Simulation summary

When silicon(IV) oxide (SiO2) in Ibam ((010) plane strained biaxially by -3.6%, remaining dimensions unchanged) is calculated with r2SCAN, the mean nearest-neighbour distance is 1.601 Å, the minimum first-shell distance around Si is 1.596 Å and the longest Si–X distance (X = first-shell neighbor) is 1.625 Å.
When HfSnPtSe6 in R3 ((0001) plane strained biaxially by +2.4%, remaining dimensions unchanged) is calculated with r2SCAN+D3(BJ), the theoretical direct band gap is 1.210 eV.
When α-bismuth sesquioxide in P2_1/c (biaxially strained by -0.8% in the (001) plane) is calculated with PBEsol, the atomic volume is 16.1 Å³/atom. Experiment gives unstrained Bi2O3 (P21/c) a volume of 16.51 Å³/atom (diffraction).
We ran LDA on ordered Ta0.5Nb0.5N in Pmm2 and found that its DOS within ~0.2 eV of EF is 0.072 states/eV per atom.
We ran r2SCAN on HfVI6 in P-31m (remark: not the ground state; doubtful: it includes the strain energy of another functional's geometry) and found that its formation energy per atom is -1.16 eV per atom.
We ran PBEsol on In4AlP4Sb in Imm2 and found that its bulk modulus is 64 GPa.
When hcp Ru in P63/mmc (+1% uniaxial strain along [1-100]) is calculated with r2SCAN, the theoretical band gap Eg is 0.00 eV. As measured, unstrained Ru (hexagonal, P63/mmc) has a band gap of 0 eV (a metal, no gap).
When VAl in P21/m is calculated with r2SCAN, the ρ is 4.599 g/cm3, the mean nearest-neighbour distance is 2.556 Å, the cell length a is 2.700 Å, the b-axis lattice constant is 4.316 Å, the cell length c is 4.844 Å and the ∠(a, c) of the conventional cell is 94.69 deg.
We ran HSE06 on YSc3In2N6 in P3m1 (+4.5% biaxial strain in the (10-10) plane) and found that its cell length c is 16.59 Å, its ρ is 5.702 g/cm3, its mean nearest-neighbour distance is 2.263 Å, its minimum first-shell distance around Y is 2.362 Å, its longest Y–X distance (X = first-shell neighbor) is 2.430 Å and its relative change in the (10-10) interplanar spacing is -2.239 %.
When ordered Si0.5Ge0.5 in P-6m2 (+3.6% shear, axes [0001] and [11-20]) is calculated with GFN1-xTB (tight binding) (remark: without LO-TO splitting), the highest phonon wavenumber at q = 0 (without LO–TO splitting) is 371 cm-1. Experimentally, Si0.5Ge0.5 (diamond-type random alloy, Fd-3m) has a highest zone-centre phonon of 490 cm⁻¹ (film, 300 K, Raman scattering).
We ran r2SCAN on YHOSe in P2_1/m and found that its mean nearest-neighbour (NN) separation for oxygen is 0.972 Å.
We ran r2SCAN on NiCuIn4 in P4/mmm (at 3 GPa) (remark: without LO-TO splitting) and found that its highest phonon wavenumber at q = 0 (without LO–TO splitting) is 207 cm-1.
We ran r2SCAN on ZnCd2Se3 in I212121 and found that its theoretical band gap Eg is 0.63 eV. Experimentally, ZnCd2Se3 (alloy, P63mc) has a band gap of 1.99 eV (295 K, photoluminescence).
We ran r2SCAN on VW2S4 in C2/m and found that its atomic volume is 16.6 Å³/atom.
We ran r2SCAN-L on BaInGa3 in I-4m2 and found that its DOS within ~0.2 eV of EF is 0.243 states/eV per atom.
We ran r2SCAN on Zr2C in C2/m and found that its ρ is 6.206 g/cm3, its mean nearest-neighbour distance is 2.299 Å and its average distance between Zr and its 3 nearest neighbours is 2.299 Å.
When RhPtAl2 in Cmmm is calculated with RPA@r2SCAN, the formation energy per atom is -1.03 eV per atom.
When Ruddlesden-Popper dibarium stannate (biaxially strained by -1.6% in the (001) plane) is calculated with HSE06, the theoretical band gap Eg is 4.52 eV.
When Sr8RuPt3 in Pm-3m is calculated with PBEsol, the formation energy per atom is -0.30 eV per atom.
We ran PBEsol on CsTlSiCl5Br in Imm2 and found that its electron effective mass m* is 0.54 m_e.
When L12 Fe3Ga in Pm-3m (-1% biaxial strain in the (001) plane) is calculated with vdW-DF2 (remark: without LO-TO splitting), the highest phonon wavenumber at q = 0 (without LO–TO splitting) is 263 cm-1.
When CuZnAs in Cmcm is calculated with HSE06, the DOS within ~0.2 eV of EF is 0.250 states/eV per atom.
When CoNiAl2 in P4/mmm is calculated with PBEsol, the frequency of the lowest Γ-point optical mode (negative values denote imaginary frequencies) is 153.7 cm-1.
When ordered Hf1.5Ti0.5Rh in P4mm (biaxially strained by -0.75% in the (001) plane) is calculated with SCAN, the DOS within ~0.2 eV of EF is 0.594 states/eV per atom, the E_strained − E_unstrained is 1.075 meV per atom and the average in-plane stress (tensile positive) is -1.689 GPa.
We ran vdW-DF3-opt1 on ZnRhIn2 in P4/mmm and found that its DOS within ~0.2 eV of EF is 0.348 states/eV per atom and its average electron speed at the Fermi level is 6.854 10⁵ m/s.
We ran r2SCAN on AuAlS2 in R-3m (+2% biaxial strain in the (0001) plane, other dimensions held) and found that its mean nearest-neighbour distance is 2.339 Å, its minimum first-shell distance around Al is 2.435 Å and its longest Al–X distance (X = first-shell neighbor) is 2.435 Å.
We ran r2SCAN on Nb8Sn in Fmmm and found that its atomic volume is 18.4 Å³/atom.
We ran vdW-DF2 on YTeCl in P4/nmm and found that its formation energy per atom is -1.89 eV per atom.
When InB2AlSb4 in R3m is calculated with PBEsol, the formation energy per atom is 0.37 eV per atom.
We ran HSE06 on Sr3Al2As3P in C2 (-2.4% uniaxial strain along [100]) and found that its longest As–X distance (X = first-shell neighbor) is 2.524 Å and its average lateral strain is 0.701 %.
We ran WC on La2CuSi3 in P-6m2 (using the La2AgSi3 cell parameters) (remark: doubtful) and found that its DOS within ~0.2 eV of EF is 0.584 states/eV per atom.
When Ti2HfBi in P4/mmm is calculated with PBEsol, the frequency of the lowest Γ-point optical mode (negative values denote imaginary frequencies) is 100.5 cm-1.